First-principles data

Q: What does HSE06+D3 give for CuZn₂TeI₃ (space group Pmm2)?
A: The calculated E_g is 1.87 eV.

Q: What does VASP (RPBE) give for the Cu/Ni(111) surface (T = 250 °C, p = 200 Pa) (remark: counted from water less hydrogen)?
A: The ΔE_O is 1.12 eV.

Q: What does r2SCAN+rVV10 give for Rb₂Sn₂O₃ (space group Pmn2₁)?
A: The total magnetic moment per atom is 0.00 μB per atom.

Q: What does VASP (PBEsol with hybrid band edges) give for Si co-doped with Ga (10^20.12 cm⁻³) and Sn (10^20 cm⁻³) and grown at 750 °C?
A: The log₁₀ of the hole density in cm⁻³ is 20.11, the log10 of the solubility limit in cm⁻³ is 19.07 and the supersaturation Δμ is 0.443 eV.

Task: estimate the DFT code (PBEsol) result for HfO2: polar orthorhombic HfO2 with 3 O removed, in charge state +2, structure 25e48f.
Answer: energy change from the start -0.54 eV

Task: estimate the GGA-PBE result for ScIrBi (space group F-43m).
Answer: average volume per atom 22.8 Å^3/atom

Q: What does r2SCAN+rVV10 give for monoclinic ScOF (space group P21/c)?
A: The calculated E_g is 5.04 eV.

Q: What does r²SCAN give for La2Au (space group Pnma)?
A: The ΔE_f is -0.63 eV per atom.

Q: What does r²SCAN give for a (102)-oriented YZnAs₂ surface (space group P4/nmm)?
A: The E_surf is 0.51 J m-2.

Q: What does r²SCAN give for MgCo₆P₄ (space group P-6m2) (remark: the magnetic order is undecided)?
A: The total magnetic moment per atom is 0.18 μB per atom.

Task: estimate the r²SCAN result for TlHCO2 (space group Pnna).
Answer: total magnetic moment per atom 0.00 μB per atom

Q: What does HSE06 give for Ba₂AuO₂Br (space group Immm)?
A: The calculated direct band gap is 4.04 eV.

Q: What does the study of adsorption in HSE06+D4 (starting from r2SCAN's structures) give for the (001) surface of NbSBr (space group I-4m2)?
A: The E_ads of CO (HSE06+D4) is -1.02 eV.

Task: estimate the VASP (PBE) result for H-terminated diamond (111) under −1% strain (remark: counted from the hydrogen-terminated face).
Answer: induced surface stress 0.000 N/m

Task: estimate the r²SCAN result for a (112)-oriented Li₂BaPd₂ surface (space group I4/mmm).
Answer: work function φ 3.24 eV

Task: estimate the an optimally tuned hybrid with spin-orbit coupling result for barium hydroxide iodide (space group Pnma).
Answer: calculated E_g 6.53 eV

Q: What does r2SCAN+rVV10 give for Sc4C2PI (space group R3m)?
A: The crystal density is 4.28 g/cm³, the energy relative to competing phases is 137 meV per atom and the atomisation energy per atom is 5.61 eV per atom.

Q: What does r²SCAN give for Ni5Ga3Al2 (space group R-3m)?
A: The crystal density is 7.81 g/cm³, the energy relative to competing phases is 23 meV per atom, the atomisation energy per atom is 4.39 eV per atom and the N(E_F) is 0.40 per eV per atom.

Task: estimate the GGA-PBE result for α-Ta2C (space group P-3m1).
Answer: average volume per atom 14.0 Å^3/atom
Measurements on Ta2C (P-3m1) find a volume of 13.77 Å³/atom (293 K, diffraction).

Task: estimate the VASP (PBEsol with hybrid band edges) result for MoTe₂ (dopant: Sb, doping density: 10^18.5/cm³, growth: 800 °C at anion share 0.3).
Answer: log₁₀ of the hole density in cm⁻³ 17.32, acceptor ionization energy E_A 0.216 eV and supersaturation Δμ -0.287 eV

Q: What does r²SCAN give for a (001)-oriented BaPt₃Al₄ surface (space group P4/mmm)?
A: The work function φ is 1.59 eV.

Task: estimate the DFT code (PBEsol) result for GaN: the GaN(10−10) surface with 1 Mg and 1 O added, structure bb016c.
Answer: energy change from the start 1.23 eV

Q: What does r2SCAN+rVV10 give for AcSBr (space group Pca2₁)?
A: The average volume per atom is 32.2 Å^3/atom.

Task: estimate the GGA-PBE result for a (100)-oriented V₉Pt surface (space group P4/m).
Answer: E_surf 2.59 J m-2

Task: estimate the VASP (RPBE) result for Pd/Ru(0001), 250 °C, 100 Pa.
Answer: minimum site-exchange energy with the second layer 1.00 eV, activation energy for O + H 0.97 eV, activation barrier for OH + H 0.68 eV and log₁₀ of the cleaning time t_clean in s -1.18

Task: estimate the embedded-cluster CASCI(3,5) on r2SCAN orbitals result for Cs2KAlCl6:Cr³⁺ at 8 GPa.
Answer: ²E excitation energy 1.685 eV, Stokes shift of the ⁴T_2 band 0.278 eV and photon energy of the emitted light 1.505 eV

Q: What does r²SCAN give for AcBeGe (space group I4₁md)?
A: The largest local moment is 0.13 Bohr magnetons, the saturation magnetic polarisation J_s is 0.11 T, the modulus of the electron spin polarization P(E_F) is 47 % and the energetic preference for ferromagnetism over the lowest-lying alternative ordering is 53 meV per magnetic atom.

Task: estimate the DD-r2SCANH with spin-orbit coupling result for K2CdSiO4 (space group I-4).
Answer: calculated E_g 6.37 eV

Q: What does HSE06 give for SrSnS₂ (space group P2₁/m)?
A: The calculated direct band gap is 0.67 eV.

Task: estimate the r2SCAN+rVV10 result for LiTlCl₄ (space group P2₁/c).
Answer: total magnetic moment per atom 0.00 μB per atom

Q: What does r²SCAN give for Y2Zr3C4 (space group P-3m1)?
A: The average volume per atom is 16.2 Å^3/atom.

Task: estimate the r²SCAN result for B2 NdMg.
Answer: crystal density 4.74 g/cm³, energy relative to competing phases -19 meV per atom and N(E_F) 1.08 per eV per atom